First-principles data

At the AM05 level, a 2D sheet of NbS2Se2Ta (isotropic in-plane strain of +1.6%) shows a computed electronic band gap of 0.00 eV.

According to HSE06@PBE, Ca2AlTaO6 (P4/mmm) has a computed electronic band gap of 3.56 eV.

At the AM05 level, BaBiNaO6Sn (F-43m, cubic) shows a computed electronic band gap of 0.00 eV.

According to LDA (VWN), Heusler MnPd2Sb (Fm-3m, cubic) (+1.6% axial strain along [001] at fixed cross-section) has a computed electronic band gap of 0.00 eV.

According to HSE06@PBE, ordered MoSe0.75Te1.25 (Pm, monoclinic) has a computed electronic band gap of 1.07 eV.

According to HSE06+D3(BJ), Al2As2GaP (P3m1, trigonal) has a computed electronic band gap of 1.95 eV.

According to HSE06@PBE, Al2InN4Y (Pmmm, orthorhombic) (at 2.5 GPa) has a computed electronic band gap of 2.17 eV.

At the PBE0 level, ordered Sn0.2Si0.8C (I-4m2, tetragonal) shows a computed electronic band gap of 2.64 eV.

According to PBE+D3(BJ), BiNbSe4 (P-6m2, hexagonal) has a computed electronic band gap of 0.00 eV.

At the HSE06@PBE level, MgZn3O4 (P3m1) shows a computed electronic band gap of 2.99 eV. As measured, MgZn3O4 (alloy, P63mc) has a band gap of 3.83 eV (film, optical absorption).

According to PBE, HfS4V (C2/m, monoclinic) (non-spin-polarized) has a computed electronic band gap of 0.00 eV.

At the PBEsol level, Pb2TiNbO6 (P4/mmm) shows a computed electronic band gap of 0.00 eV.

At the r2SCAN level, CdZn3O4 (I-42m) (on the lattice of MgZn3O4) shows a computed electronic band gap of 0.73 eV. Measurements on CdZn3O4 (alloy, P63mc) find a band gap of 2.46 eV (film, near-band-edge luminescence).

According to HSE06, In2O6SiSn (I4/m, tetragonal) has a computed electronic band gap of 0.00 eV.

At the r2SCAN+rVV10 level, Se2Te4Ti3 (P3m1, trigonal) shows a computed electronic band gap of 0.00 eV.

According to PBEsol, Ba2BiNbO6 (Pmm2, orthorhombic) has a computed electronic band gap of 1.33 eV. In experiments on Ba2BiNbO6 (double perovskite, R-3), the band gap is 2.8 eV (film, 300 K, UV-vis-NIR absorption).

According to HSEsol, Ca2TiSnO6 (Amm2) has a computed electronic band gap of 4.32 eV.

According to PBE0@PBE, HfS3SeZr (P3m1, trigonal) has a computed electronic band gap of 1.99 eV.

At the PBEsol level, B4Co3Ni5 (Amm2, orthorhombic) (biaxially strained by -1% in the (001) plane) shows a computed electronic band gap of 0.00 eV.

According to SCAN, cubic perovskite strontium stannate (at 4 GPa) has a computed electronic band gap of 2.43 eV. Experimentally, SrSnO3 (Pnma) at ambient pressure has a band gap of 4.16 eV.

At the r2SCAN level, RbOH (rubidium hydroxide) (Cmcm, orthorhombic) (shear strain of +3% between the [010] and [001] directions) shows a computed electronic band gap of 3.82 eV.

At the PBEsol level, GeO8SiSn2 (Immm, orthorhombic) (biaxially strained by +1% in the (001) plane) shows a computed electronic band gap of 0.58 eV.

At the LDA (VWN) level, Mo2Se3Te (P3m1) (P3m1 order with 6% unlike pairs) shows a computed electronic band gap of 0.53 eV. In the lab, Mo2Se3Te (alloy, P63/mmc) shows an optical gap of 1.42 eV (1 layer, photoluminescence peak).

According to HSE06@PBE, ordered Ge0.5Sn0.5O2 (Cmmm, orthorhombic) (uniaxial strain ∥ [010]: +1.5%) has a computed electronic band gap of 2.68 eV.